Formula; Space group; Theory; Result; measured
Sr6As2PCl3; C2/m; r2SCAN+rVV10; "first-neighbor distance r(Sr–P) 2.99 angstrom; first-neighbor distance r(Sr–As) 3.04 angstrom; first-neighbor distance r(Sr–Cl) 3.20 angstrom"; -
C7H12O4; P-1; r2SCAN+rVV10; V/N 7.9 Å³/atom; volume = 8.74 Å³/atom (243 K, diffraction)
NiSc7Br12; R-3; r2SCAN+rVV10; "electric field gradient Vzz at Ni -0.72 ×10²¹ V/m²; (Vxx − Vyy)/Vzz at the Ni site 0.00; Ni NQCC (absolute value) 2.82 MHz; maximum nickel nuclear quadrupole resonance (NQR) frequency 1.41 MHz"; -
Cs2TlCd2Cl7; I4/mmm; r2SCAN+rVV10 shifted to the HSE06 gap; "refractive index at 589 nm (E ⊥ c) 1.83; index of refraction for c-polarized light (589 nm) 1.84"; -